Computed values

tetragonal Ga3Co4V in P4/mmm, No. 123; DFT-r2SCAN (remark: doubtful: it includes the strain energy of another functional's geometry); formation energy -0.20 eV/atom
triclinic C8H10ClN3O in P-1, No. 2, at 1.5 GPa; BEEF-vdW; calculated band gap 2.74 eV
rhombohedral GaRu2Mn in R-3m, No. 166, +0.75% biaxial strain in the (10-10) plane; DFT-HSE06; volume 13.5 Å³/atom
SrNiIrSn2 in P4/nmm; DFT-PBEsol; density of states within about 0.2 eV of the Fermi level 0.615 states/eV per atom
tetragonal Cu3SbTe4 in I-42m, No. 121; DFT-HSE06 (remark: doubtful: it includes the strain energy of another functional's geometry); formation energy -0.16 eV/atom
rock-salt HgSe, at 4.5 GPa; optB88-vdW; volume 22.8 Å³/atom [measured: HgSe (F-43m) at ambient pressure: volume 28.07 Å³/atom (diffraction)]
monoclinic SiO2 in Cc, No. 9; DFT-HSE06; volume 15.7 Å³/atom [measured: volume 14.74 Å³/atom (diffraction)]
trigonal VHf2S2Se4 in P-3m1, No. 164, -1.6% uniaxial strain along [0001]; r²SCAN+D3(BJ); magnetic moment 0.12 μB/atom
Mg5SSe4 in Immm; MS2; formation energy -1.39 eV/atom
orthorhombic Ni5Fe2Co in Cmmm, No. 65; PBEsol+DMFT; largest lasting moment of a d shell in the paramagnet 2.355 μB; largest instantaneous moment of a d shell 2.645 μB
tetragonal Bi3AgPt4Sr2 in P-4m2, No. 115; N12; volume 24.4 Å³/atom
rhombohedral Ti2ZrAl4O12 in R-3, No. 148, -1.5% uniaxial strain along [11-20]; DFT-PBEsol; energy relative to the unstrained cell 2.058 meV/atom; uniaxial stress, positive in tension -4.414 GPa
Hf2TiSiO8 in Cmm2, -3% biaxial strain in the (001) plane, other dimensions held; GLLB-SC (remark: doubtful); electron effective mass 2.31 m_e
orthorhombic C2N2S in Pbca, No. 61, +3% biaxial strain in the (100) plane; rVV10; electron effective mass 1.79 m_e
monoclinic IrSnSr2O6 in C2/m, No. 12; DFT-HSE06; largest spin moment on one atom 0.584 μB
orthorhombic SO2 in Aea2, No. 41, +0.8% uniaxial strain along [100]; HSE06+D3; onset of strong absorption (10 per μm) 5.349 eV; reflectance at 589 nm 4.772 %; refractive index at 589 nm 1.559; extinction coefficient at 589 nm 0.000; refractive index at 193 nm 2.186; extinction coefficient at 193 nm 0.256 [measured: SO2 (Aea2): refractive index 1.48 (film, at 670 nm, 85 K, two-angle laser interferometry)]